At the MACE-MPA-0 (machine-learned potential) level, PtAgCu4 in Pm (+0.5% biaxial strain in the (001) plane) shows an atomic volume of 13.7 Å3/atom.

At the WC level, cubic Fe5Co3 in Im-3m, #229 shows a net spin moment of 2.26 μB/atom.

According to rev-vdW-DF2, PbZnSe2 in R3m has a reciprocal of the direction-averaged inverse hole effective mass of 0.788 m0.

At the GGA-PBE level, triclinic Li3Te4VO12 in P1, #1 shows a theoretical energy gap of 1.94 eV.

At the GFN1-xTB (tight binding) level, tetragonal ordered Ge0.5Si2.5N4 in I-4, #82 ([110] axis strained uniaxially by -2%) shows an atomic volume of 10.6 Å3/atom.

At the GGA-PBEsol level, trigonal ReRu4Ir3 in P3m1, #156 (-2% equibiaxial strain in (11-20)) shows an a-axis lattice constant of 2.682 angstrom, a lattice constant c of 16.93 angstrom, a volumetric mass density of 18.06 g/cm^3, a ⟨d_NN⟩ of 2.600 angstrom, a minimum distance from Ru to its nearest neighbors of 2.552 angstrom and a longest center-to-vertex distance in the Ru coordination polyhedron of 2.753 angstrom.

In the lab, InAs (F-43m) shows a volume of 27.79 Å³/atom (diffraction). According to PET-MAD-S 1.6 (machine-learned potential), wurtzite InAs has an atomic volume of 28.4 Å3/atom.

According to MACE-MPA-0 (machine-learned potential), trigonal Al3P2As in P-3m1, #164 (+3% equibiaxial strain in (0001)) has an atomic volume of 17.4 Å3/atom.

When unstrained Si3N4 (P63/m) is measured, the volume is 10.39 Å³/atom (200 K, diffraction). According to GFN1-xTB (tight binding), beta-Si3N4 (+0.8% equibiaxial strain in (11-20)) has an atomic volume of 11.4 Å3/atom.

At the PBE+D3 level, orthorhombic In3SbBi2 in Pmm2, #25 (+2% equibiaxial strain in (001)) shows an atomic volume of 30.9 Å3/atom.

According to optB86b-vdW, trigonal GaIn2P2As in P3m1, #156 has a heat of formation of -0.24 eV/atom.

As measured, unstrained SrRuO3 (orthorhombic distorted perovskite (GdFeO3 type), Pnma) has a saturation moment per atom of 0.28 μB (high-field magnetization). At the LDA level, tetragonal SrRuO3 in I4/mcm, #140 (+2.4% strain along [110], no Poisson relaxation) shows a net spin moment of 0.16 μB/atom.

According to GGA-PBE, monoclinic AuAlS2 in C2/m, #12 has a volumetric mass density of 6.630 g/cm^3, a ⟨d_NN⟩ of 2.458 angstrom, an a-axis lattice constant of 6.163 angstrom, a b-axis length of 3.526 angstrom, a lattice constant c of 7.105 angstrom and a β angle of the conventional unit cell of 110.8 degrees.

According to GGA-PBEsol, monoclinic ordered Hf0.5Ti0.5 in Cm, #8 has a heat of formation of 0.04 eV/atom.

According to optB88-vdW, rhombohedral Li2GeMoO6 in R-3, #148 (at 2 GPa) has a theoretical energy gap of 2.45 eV.

At the GGA-PBEsol level, hexagonal Mg2Ni in P6222, #180 (+1.5% equibiaxial strain in (10-10)) shows an average DOS within approximately ±0.4 eV of the Fermi level of 0.513 states/eV per atom, an energy difference ΔE with respect to the unstrained lattice of 3.279 meV per atom and a mean in-plane stress (negative in compression) of 2.024 GPa.

At the GGA-PBEsol level, ScHfCu2 in P4/mmm (-0.5% uniaxial strain along [100]) shows a lowest zone-centre optic mode frequency (negative when imaginary) of 108.3 cm^-1.

At the HSE06@PBE level, orthorhombic In2BP2As in Imm2, #44 shows a theoretical energy gap of 0.96 eV.

At the GGA-PBEsol level, MgCd2HgTe4 in Cm (-1.2% uniaxial strain along [001]) shows a m_e* of 0.07 m0.

According to MACE-MPA-0 (machine-learned potential), rhombohedral B5NP4 in R3m, #160 has an elastic constant C44 of 85.19 GPa, a ν (Hill average) of 0.283, an empirically predicted hardness H_V of 13.21 GPa, a longitudinal wave speed c_L in a polycrystal of 9.762 km s⁻¹, a speed of sound (shear waves, polycrystal) of 5.369 km s⁻¹ and a θ_D from elastic constants of 813.6 K.

At the GGA-PBEsol level, rocksalt HoN shows a bulk elastic modulus of 176 GPa.

At the r²SCAN level, an atomically thin sheet of ordered In0.5Ga0.5Se shows a theoretical E_g^dir of 1.856 eV.

According to LDA, trigonal Sc2Ge2S5 in P-3m1, #164 (remark: without LO-TO splitting) has a highest phonon wavenumber at q = 0 (without LO–TO splitting) of 363 cm^-1.

At the MACE-MPA-0 (machine-learned potential) level, CoNiSi4 in P4/mmm (-2.25% uniaxial strain along [100]) shows an energy difference ΔE with respect to the unstrained lattice of 3.880 meV per atom and a uniaxial stress (tension positive) of -4.106 GPa.

According to MS2, an atomically thin sheet of TaSnS3Se (strained +2% along both in-plane axes) (remark: doubtful) has an E_vac − E_F of 5.51 eV.

Experiment gives Mg0.25Zn0.75S (alloy, P63mc) a band gap of 3.95 eV (film, 300 K, optical transmission). According to HSE06@PBE, cubic ordered Mg0.25Zn0.75S in P-43m, #215 (biaxially strained by -1.5% in the (111) plane, cell otherwise fixed) has a theoretical energy gap of 3.48 eV.

Experiment gives unstrained GaSe (hexagonal, P63/mmc) a static permittivity of 10.6 (in the basal plane). According to PBE+D3(BJ), 2H β-GaSe (+1.12% [1-100]/[0001] shear strain) (remark: doubtful) has a static k value of 10.2.

At the GGA-PBE level, LaYGa2S6 in R32 (at 15 GPa) shows an a-axis lattice constant of 6.647 angstrom, a lattice constant c of 14.18 angstrom, a volumetric mass density of 5.138 g/cm^3, a ⟨d_NN⟩ of 2.410 angstrom and a mean S-site bond distance (CN = 2) of 2.344 angstrom.

Measurements on Mn (I-43m) find a volume of 12.20 Å³/atom (diffraction). At the r²SCAN level, cubic Mn in Im-3m, #229 shows an atomic volume of 10.5 Å3/atom.

According to PBE0, orthorhombic ordered Si0.5Ge0.5 in Ama2, #40 (+4.5% [001]/[010] shear strain) has a theoretical E_g^dir of 1.430 eV.

At the GGA-PBEsol level, rhombohedral RbLaS2 in R-3m, #166 (biaxially strained by +2.4% in the (10-10) plane, cell otherwise fixed) shows an energy difference ΔE with respect to the unstrained lattice of 9.421 meV per atom and a mean in-plane stress (negative in compression) of 1.994 GPa.

At the SevenNet-0 (machine-learned potential) level, cubic BaSrTiNbO6 in F-43m, #216 shows a heat of formation of -2.98 eV/atom.